monoclinic AsS2 [C2/m, #12]
functional: HSE06+D3(BJ)
volume: 19.3 Å³ per atom

BeZnTe2 [P-4m2]
functional: PET-OMAD-S+D3(BJ) (machine-learned potential)
volume: 24.1 Å³ per atom

CsPbO6I [P312]
functional: LAK
volume: 19.4 Å³ per atom

cubic CuMgP [F-43m, #216]
functional: hybrid DFT (HSE06)
volume: 16.5 Å³ per atom

zincblende BP, -2% [110] uniaxial strain
functional: GFN1-xTB (tight binding)
volume: 11.8 Å³ per atom
measured: unstrained BP (F-43m): volume 11.68 Å³/atom (diffraction)

tetragonal ZnCuYLa [P4mm, #99]
functional: hybrid DFT (HSE06)
volume: 24.1 Å³ per atom

tetragonal RuCo2Si2 [I4/mmm, #139], biaxially strained by +2% in the (001) plane
functional: DFT-PBEsol
volume: 12.2 Å³ per atom

triclinic Hf3SeS4Te [P1, #1]
functional: rVV10
volume: 25.3 Å³ per atom

wurtzite MgTe [P63mc, #186]
functional: HSE12s
volume: 33.5 Å³ per atom
measured: volume 33.00 Å³/atom (diffraction)

tetragonal CuAu2 [P4/nmm, #129]
functional: hybrid DFT (HSE06)
volume: 15.7 Å³ per atom

orthorhombic Au2TeS [Cmc21, #36]
functional: HSE03+SOC
remark: doubtful: it relaxed to a cell whose proportions differ from the given one's by over 8%
volume: 26.0 Å³ per atom

PtNi5 [P-6m2]
functional: DFT (r2SCAN)
volume: 11.7 Å³ per atom

orthorhombic Ga2ZnSiAs2P2 [Fmm2, #42]
functional: HISS
volume: 20.6 Å³ per atom

monoclinic Ag2La2Ba2SeS5 [Cm, #8]
functional: DFT (r2SCAN)
volume: 27.2 Å³ per atom

Fe5Al4Si [P4/mmm], +1.5% biaxial strain in the (110) plane
functional: hybrid DFT (HSE06)
remark: doubtful: the cell isn't fully relaxed
volume: 12.2 Å³ per atom

tetragonal AgSbSn2 [P4/mmm, #123]
functional: r2SCAN+rVV10+SOC
volume: 24.1 Å³ per atom

tetragonal InMn2AgTe4 [I-42m, #121], biaxially strained by +0.75% in the (001) plane
functional: DFT-PBEsol
volume: 30.9 Å³ per atom

trigonal SrBaSi8O18 [P312, #149]
functional: SevenNet-0 (machine-learned potential)
volume: 12.5 Å³ per atom

trigonal In4N3P [P3m1, #156]
functional: hybrid DFT (HSE06)
volume: 17.7 Å³ per atom

AlB2-type TaB2 [P6/mmm, #191]
functional: DFT (r2SCAN)
volume: 9.1 Å³ per atom
measured: volume 8.81 Å³/atom (diffraction)

rhombohedral Zn2STe [R3m, #160], biaxially strained by +3% in the (10-10) plane
functional: DFT-PBEsol
volume: 24.3 Å³ per atom

ZrTiNi2Ge4 [P4mm], at 20 GPa
functional: HISS
volume: 13.4 Å³ per atom

monoclinic CaAsH [P21/m, #11]
functional: PBEsol+SOC
volume: 18.2 Å³ per atom

orthorhombic In2La3 [Immm, #71], biaxially strained by -1.2% in the (010) plane
functional: PET-OMAD-S (machine-learned potential)
volume: 29.8 Å³ per atom

Ga3Al4P6Sb [R3m]
functional: r2SCAN+rVV10
volume: 21.4 Å³ per atom

NbWV2Si4 [Pmm2]
functional: DFT (r2SCAN)
volume: 14.2 Å³ per atom

trigonal Pb2Cd4Se5Te [P3m1, #156], at 0.5 GPa
functional: SevenNet-0 (machine-learned potential)
volume: 33.6 Å³ per atom

tetragonal AlInPd2 [P4/mmm, #123]
functional: mBEEF
volume: 15.6 Å³ per atom

zincblende AlN
functional: SOGGA
volume: 10.4 Å³ per atom
measured: AlN (P63mc): volume 10.43 Å³/atom (diffraction)

tetragonal Mo3V4Ti [P4/mmm, #123]
functional: PET-OMat-S (machine-learned potential)
volume: 14.6 Å³ per atom

cubic Pd7Co [Fm-3m, #225]
functional: PET-OMat-S (machine-learned potential)
volume: 14.9 Å³ per atom

hexagonal CaSe [P63/mmc, #194]
functional: DFT-PBEsol
volume: 31.0 Å³ per atom